First-principles data

Mo<sub>2</sub>STe<sub>3</sub> in Imm2 by optB88-vdW => hole mass (harmonic mean over directions) 0.999 m_e
SnGeSe<sub>2</sub> in Pm, +1.2% shear strain between [001] and [010] by LDA => energy relative to the unstrained cell 0.153 meV/atom, shear stress 0.169 GPa
Mn2P in P-62m, no spin by GGA-PBE => volume 11.1 Å³ per atom; vs experimental value: Mn2P (P-62m): volume 12.26 Å³/atom (diffraction)
CuWO<sub>4</sub> (cupric tungstate) in P-1, +0.5% uniaxial strain along [010] by GGA-PBE (remark: doubtful) => magnetic moment 0.17 μB per atom